Computed values

Calculations on tetragonal TaAs in I4₁md with HSE yield a calculated energy band gap of 0.00 eV.
Calculations on hexagonal GeSiC₂ in P6₃mc with GGA-PBEsol yield a directionally averaged hole effective mass (harmonic mean) of 0.542 mₑ.
Calculations on hexagonal Co₁₂EuTmAs₇ in P6̄ with PBE+U yield a cell length a of 9.387 angstrom and a c of 3.732 angstrom.
With PBE+D3(BJ), we obtain for trigonal PtSTe in P3m1 (at 1 GPa) a calculated energy band gap of 0.00 eV.
In the lab, unstrained SnO2 (P42/mnm) shows a volume of 11.92 Å³/atom (diffraction). With rigid-ion Morse (force field), we obtain for rutile SnO₂ ((110) biaxial strain, ε = -1.2%) a volume of 11.7 A^3/atom.
With GGA-PBE, we obtain for L12 Ni₃Pt (using the MnNi₃ cell parameters) a bulk modulus B_0 of 291 GPa.
When VB2 (P6/mmm) is measured, the volume is 7.93 Å³/atom (295 K, diffraction). Calculations on VB2 in P63/mmc with SevenNet-0 (machine-learned potential) yield a volume of 8.5 A^3/atom.
With GGA-PBE, we obtain for cubic antiperovskite ZnFe₃C an electronic density of states near the Fermi level (within about 0.2 eV) of 0.731 states/eV per atom, a spin polarization near E_F of -71.97 % and a maximum local spin moment of 1.462 μB.
Calculations on La2Cl3Br3 in Pm (+5.4% shear strain between [010] and [001]) with GGA-PBEsol yield an average nearest-neighbor distance ⟨d_NN⟩ of 2.928 angstrom, a shortest Br–X distance (X in the first shell) of 3.005 angstrom and a longest Br bond length in the first coordination shell of 3.697 angstrom.
With GGA-PBEsol, we obtain for monoclinic NaN₃ in C2/m a shortest Na–X distance (X in the first shell) of 2.477 angstrom and a longest Na bond length in the first coordination shell of 2.512 angstrom.
With MACE-MPA-0 (machine-learned potential), we obtain for rhombohedral GaAlBi₂O₆ in R3 a C44 of 41.24 GPa, a Poisson's ratio from the Hill-averaged bulk and shear moduli of 0.311, a longitudinal wave speed c_L in a polycrystal of 4.606 km/s, a polycrystalline transverse sound velocity of 2.411 km/s and an elastic Debye temperature θ_D of 349.7 K.
Calculations on monoclinic MoWS₄ in Pm ((001) biaxial strain, ε = -1.2%) with PBE+D3(BJ) yield a longest W bond length in the first coordination shell of 2.760 angstrom and an out-of-plane strain ε_⊥ for the (001) orientation of 1.198 %.
Calculations on orthorhombic Mn₂CsF₇ in Cmmm with PBE+U yield a maximum local spin moment of 3.840 μB.
With GGA-PBEsol, we obtain for tetragonal SnHfO₄ in P4̄m2 a calculated energy band gap of 1.87 eV.
With r²SCAN, we obtain for AlB2-type WB₂ an electronic density of states near the Fermi level (within about 0.2 eV) of 0.435 states/eV per atom and a mean Fermi speed of 7.895 10⁵ m/s.
With LAK, we obtain for tetragonal TiZrPb₂O₆ in P4/mmm a directionally averaged hole effective mass (harmonic mean) of 0.488 mₑ.